Computed values

r²SCAN gives Sc2MgTiB4N2 (P2/m) a modulus of elasticity in shear of 169 GPa and an elastic modulus (E) of 395 GPa.

HSE06 predicts that SiS2 (P4_2/nmc) has a volume per atom of 24.2 Å^3/atom. In the lab, SiS2 (I-42d) shows a volume of 21.34 Å³/atom (diffraction).

r²SCAN gives Sc4GaS3 (Pm-3m) (spin-orbit: if heavy) a lowest principal value of ρ_e-ph at 300 K from r2SCAN with any correction for spin-orbit interaction of 33.77 micro-ohm cm, a ρ_max/ρ_min over directions (r2SCAN, SOC-corrected where applicable) of 1.00, a phonon-limited resistivity at 77 K from the Ziman formula (r2SCAN, including any spin-orbit correction) of 4.17 micro-ohm cm, a temperature coefficient of the phonon-limited resistivity at 300 K (r2SCAN, with any spin-orbit correction) of 0.378 % per K, a Drude momentum relaxation time of electrons at 300 K in r2SCAN, with any spin-orbit coupling correction included of 12.5 fs and a Drude plasma frequency calculated with r2SCAN of 3.41 eV.

r²SCAN+U gives CsCuO (I4/mmm) (temperature: 300) a lattice thermal conductivity along the most conductive direction at 300 K (BTE, r2SCAN+U) of 1.34 W/m-K, a directionally averaged isotopically pure lattice thermal conductivity κ_lat at 300 K from the Boltzmann transport equation with r²SCAN+U of 1.23 W/m-K, a four-phonon scattering fraction for heat-carrying modes at 300 K from the Boltzmann transport equation with r2SCAN+U of 14.0 %, a phonon mean free path at 50% cumulative lattice thermal conductivity at 300 K (BTE, r2SCAN+U) of 13.1 nm, a lattice thermal conductivity along the a axis at 300 K from the Boltzmann transport equation with r2SCAN+U of 1.18 W/m-K and a r2SCAN+U phonon thermal conductivity in the b direction at 300 K from the Boltzmann transport equation of 1.18 W/m-K.

r²SCAN predicts that Li2HfPt2Au (P4/mmm) has a ΔE_f of -0.85 eV/atom.

r²SCAN+rVV10 gives CaHgO2 (R-3m) a mass per unit volume of 6.68 g/cm3, a decomposition energy ΔE_d (compound minus competing phases) of -90 meV atom⁻¹ and a cohesion energy of 4.12 eV/atom.

r²SCAN+U predicts that Cu3WO6 (Pa-3) (temperature: 300) has a four-phonon scattering fraction for heat-carrying modes at 300 K from the Boltzmann transport equation with r2SCAN+U of 25.0 % and a phonon mean free path at 50% cumulative lattice thermal conductivity at 300 K (BTE, r2SCAN+U) of 50.9 nm.

r²SCAN gives InNb2O6 (P4_2/mnm) a ΔE_f of -2.54 eV/atom.

r²SCAN, with independent particles gives Mo2SiAs (P-6m2) a film extinction coefficient at 193 nm of 2.46, an optical constant n of the film at a wavelength of 193 nm of 2.61 and a film thickness required to reach an optical density of 3 at 193 nm of 41 nm.

HSE06+D3 predicts that CuBeAuSnTe4 (I-4) has a theoretical direct gap E_g^dir of 0.81 eV, a mass per unit volume of 6.97 g/cm3 and a decomposition energy ΔE_d (compound minus competing phases) of 42 meV atom⁻¹.

a thermal average over PBEsol's bands (fitted to HSE06's) gives luzonite Ga0.75Al0.25As an electron conductivity mass m*_c from the HSE06 band structure of 0.100 m0.

r²SCAN predicts that LiAlB4 (P6/mmm) has an rms group velocity of electrons at the Fermi energy of 8.49 10⁵ m/s.

r²SCAN+rVV10 predicts that Li4LuMgP3 (R3m) has an incompressibility of 64 GPa.

r²SCAN gives GdB3O6 (R-3c) a ΔE_f of -2.81 eV/atom.

r²SCAN predicts that PtGe4 (Ccce) has a CIELAB a* − b* of 4.0.

the bands' velocities (r²SCAN, with PBEsol's spin-orbit correction) predicts that ScTe2 (P-3m1) (spin-orbit: if heavy) has an unscreened plasma frequency (r2SCAN, spin-orbit corrected where applicable) of 3.56 eV.

r²SCAN+U predicts that MnPdO4 (P2/c) (gap: HSE06, wavelength: 193, thickness: 500) has a theoretical Kane energy at the minimum direct band gap of 0.04 eV.

r²SCAN gives Hf2CPo (P6_3/mmc) an incompressibility of 138 GPa.

r²SCAN+D4 gives TmOI (P4/nmm) a ΔE_f of -3.08 eV/atom.

r²SCANh, of the electrons alone, at long wavelengths gives SrHg3Ti4O12 (R3) a refractive index anisotropy (Δn) of 0.046 and a refractive index n of 2.491.

r²SCAN predicts that LiPd3H4(100) (Pm-3m) has a surface formation energy of 0.94 J/m².

r²SCANh gives GaSe (I4/mcm) a ΔE_f of -0.49 eV/atom. Measurements on GaSe (phase not stated) find a formation enthalpy of -38.5 kcal/mol (298 K).

r²SCAN gives LuMgHf2N4 (Imma) a volume per atom of 11.8 Å^3/atom.

r²SCAN+rVV10 gives the (11-21) surface of Ca2PtInGaAs3 (P-6m2) a surface formation energy of 0.99 J/m².

r²SCAN+rVV10 gives W15Te6Se10S14 (P-6) a theoretical energy band gap of 0.64 eV.

HSE06 gives AgCuSb2Se4 (P-1) a theoretical direct gap E_g^dir of 1.28 eV.

r²SCAN+D4 predicts that Cu2Au2SiSe4 (I222) has a ΔE_f of -0.20 eV/atom.

r²SCAN+U gives Ni(NO3)2 (Pa-3) a volume per atom of 11.3 Å^3/atom. As measured, it has a volume of 10.85 Å³/atom (diffraction).

r²SCAN+rVV10 predicts that cinnabar HgTe (P3121) has a theoretical direct gap E_g^dir of 0.88 eV. When HgTe (zincblende, F-43m) is measured, the band gap is 0.0 eV (298 K, zero-gap, direct).

HSE06 gives rutile TiO2 (P4_2/mnm) a theoretical direct gap E_g^dir of 3.44 eV, a mass per unit volume of 4.29 g/cm3 and a decomposition energy ΔE_d (compound minus competing phases) of 31 meV atom⁻¹. Measurements on it find a smallest direct gap of 3.2 eV (rutile) and a density of 4.1 g/cm³ (rutile, powder).

Boltzmann equation in r²SCAN gives InNbO4 (P2/c) (temperature: 300) a mean phonon thermal conductivity at 300 K calculated with the r2SCAN functional of 9.6 W/m-K, a lattice thermal conductivity along the least conductive direction at 300 K (BTE, r2SCAN) of 6.67 W/m-K, a lattice thermal conductivity anisotropy ratio κ_max/κ_min at 300 K (BTE, r2SCAN) of 1.83, an average relative linewidth ⟨Γ/ω⟩ at 300 K from the r2SCAN phonon Boltzmann equation of 1.73 % and a proportion of κ_L due to wave-like phonon tunnelling at 300 K (Boltzmann equation, r2SCAN) of 4.07 %.

HSE06 predicts that Tl2O (P6_3mc) has a theoretical direct gap E_g^dir of 1.21 eV.